Calculated properties

NbCu [Cmcm] was studied in r2SCAN, where its hyperbolic window width equals 0.00 eV and its mean interband ε″ (800–2500 nm) equals 52. AgSiTeO6 [C2/c] was studied in r2SCAN, where its formation energy from the elements equals -1.4 eV/atom. Within r2SCAN, La2Ni4RhGe3 [P-4m2] is found to have a bare intraband plasma frequency ħω_p of 3.74 eV, an unscreened plasma energy (minimum over polarisation directions) of 2.15 eV, an energy of the lowest-lying plasmon of 14.49 eV, a −ε′/ε″ (633 nm) of 0.30, an absorptance averaged over the solar spectrum in the opaque limit of 42 % and a T_vis of a 10 nm film of 33 %. Zr2Pd2InBi [I-42d] was studied in GW (G0W0 from r2SCAN), where its QP weight at the VBM equals 0.75 and its quasiparticle renormalization factor Z at the CBM equals 0.75. Within r2SCAN, TiIrZn [P-3m1] is found to have a bare intraband plasma frequency ħω_p of 2.69 eV, an unscreened plasma energy (minimum over polarisation directions) of 2.11 eV, an energy of the lowest-lying plasmon of 15.40 eV, an absorptance averaged over the solar spectrum in the opaque limit of 44 %, a T_vis of a 10 nm film of 20 % and a hyperbolic window width of 0.00 eV. Within r2SCAN, Ni2ZnGe [P4/mmm] is found to have an Im ε_inter at ħω = 0.5 eV of 26, an Im ε_inter at ħω = 0.75 eV of 15, an Im ε_inter at ħω = 1 eV of 9.1, an Im ε_inter at ħω = 1.25 eV of 11, an Im ε_inter at ħω = 1.5 eV of 16 and an Im ε_inter at ħω = 2 eV of 10. Within r2SCAN, Ba2PtGaAl2 [P4mm] is found to have a formation energy from the elements of -0.7 eV/atom. Within r2SCAN, CaMg4Cu [Pmma] is found to have an Im ε_inter at ħω = 3 eV of 3.9 and an Im ε_inter at ħω = 5 eV of 2.2. NaHgCl3 (sodium trichloromercurate) [Pnma] was studied in r2SCAN+rVV10, where its conduction-band density-of-states effective mass equals 0.57 mₑ, its 300 K effective density of conduction-band states NC equals 1.1e+19 per cm³, its gap to the next-higher conduction band equals 0.36 eV, its hole effective mass equals 2.8 mₑ, its mh* (DOS) equals 4.5 mₑ and its effective density of states in the valence band at room temperature equals 2.4e+20 per cm³. Ca2CoIrN2 [Pmmm] was studied in r2SCAN with spin–orbit coupling, where its μ_orb of Co (spins ∥ b) equals 0.070 Bohr magnetons and its Co orbital moment for magnetization along the c axis equals 0.061 Bohr magnetons. Within r2SCAN, PuReB2 [Pnma] is found to have a Pu 6d partial density of states at the Fermi level per eV per Pu atom of 0.30, a Pu 5f partial density of states at the Fermi level per eV per Pu atom of 1.78, a Re 5d partial density of states at the Fermi level per eV per Re atom of 0.60 and a B 2p partial density of states at the Fermi level per eV per B atom of 0.12. BaSrAs2 [P-62m] was studied in r2SCAN+rVV10, where its Ba 5p orbital occupancy per atom equals 6.0, its band center ε_5p − E_VBM of occupied Ba states equals -12.97 eV, its As 4s orbital occupancy per atom equals 1.8, its band center ε_4s − E_VBM of occupied As states equals -9.65 eV, its As 4p orbital occupancy per atom equals 4.5 and its band center ε_4p − E_VBM of occupied As states equals -1.64 eV. Within r2SCAN, alpha-gallium fluoride is found to have a principal EFG component Vzz at the Ga site of -0.45 ×10²¹ V/m², an EFG asymmetry parameter η at the Ga site of 0.00, a Ga quadrupolar coupling constant CQ (absolute value) of 1.84 MHz, a highest zero-field quadrupole resonance frequency of the Ga nuclei of 0.921 MHz, a principal EFG component Vzz at the F site of 14.6 ×10²¹ V/m² and an EFG asymmetry parameter η at the F site of 0.24. Within r2SCAN, Rb4AcPa3O12 [Im-3m] is found to have a formation energy from the elements of -3.0 eV/atom. Within r2SCAN shifted to the HSE06 gap, RaVS3 [Cmc21] is found to have a RI at 589 nm (along a) of 2.84, a n (E ∥ b, λ = 589 nm) of 3.36 and a refractive index n in the crystallographic c direction at λ = 589 nm of 3.54. Within r2SCAN+rVV10, Na2GeBr4 [Pbam] is found to have a Ge quadrupolar coupling constant CQ (absolute value) of 8.48 MHz and a highest zero-field quadrupole resonance frequency of the Ge nuclei of 1.39 MHz. Within r2SCAN+rVV10 shifted to the HSE06 gap, C22H24O8 [P-1] is found to have a n(589 nm) at 43° from the b axis of 1.55, a refractive index n at 40° from [100] (λ = 589 nm) of 1.85 and a n (λ = 589 nm, E at 34° to c) of 1.88. Ba2AgGa4Ge3 [P-4m2] was studied in r2SCAN, where its principal EFG component Vzz at the Ba site equals -2.98 ×10²¹ V/m², its EFG asymmetry parameter η at the Ba site equals 0.08, its Ba quadrupolar coupling constant CQ (absolute value) equals 17.0 MHz, its highest zero-field quadrupole resonance frequency of the Ba nuclei equals 8.51 MHz, its principal EFG component Vzz at the Ag site equals -6.21 ×10²¹ V/m² and its EFG asymmetry parameter η at the Ag site equals 0.00. In experiments on SiO2 (P42/mnm), the optical gap is 8.75 eV (single crystal, 290 K, optical absorption threshold). In experiments on SiO2 (quartz, P3121), the band gap is 9.0 eV (approximate). SiO2 [Cc] was studied in HSE06, where its calculated minimum vertical gap between the valence and conduction bands equals 7.50 eV and its calculated electronic band gap Eg with SOC included equals 7.50 eV. Within r2SCAN, Na2Eu2Ti3O10 [I4/mmm] is found to have an O 2p orbital occupancy per atom of 4.9 and a band center ε_2p − EF of occupied O states of -2.50 eV. Within r2SCAN, ZrNb2Al2 [P4/mbm] is found to have a mean interband ε″ (800–2500 nm) of 22. Within r2SCAN, B20 chromium monosilicide is found to have an elastic constant C11 of 326 GPa, an elastic constant C12 of 76.5 GPa and an elastic constant C44 of 106 GPa. Within r2SCAN+rVV10, Rb2Ag2SrCl6 [C2/m] is found to have a me* of 0.49 mₑ. Cu3Au8Ga2 [P2/m] was studied in r2SCAN, where its plasma energy equals 6.51 eV, its vF,rms equals 9.11 ×10⁵ m/s, its λ × ρ0 equals 11.2 ×10⁻¹⁶ Ω m², its minimum plasma frequency equals 6.08 eV, its maximum plasma energy ħω_p equals 6.79 eV and its best-axis ρλ equals 10.3 ×10⁻¹⁶ Ω m².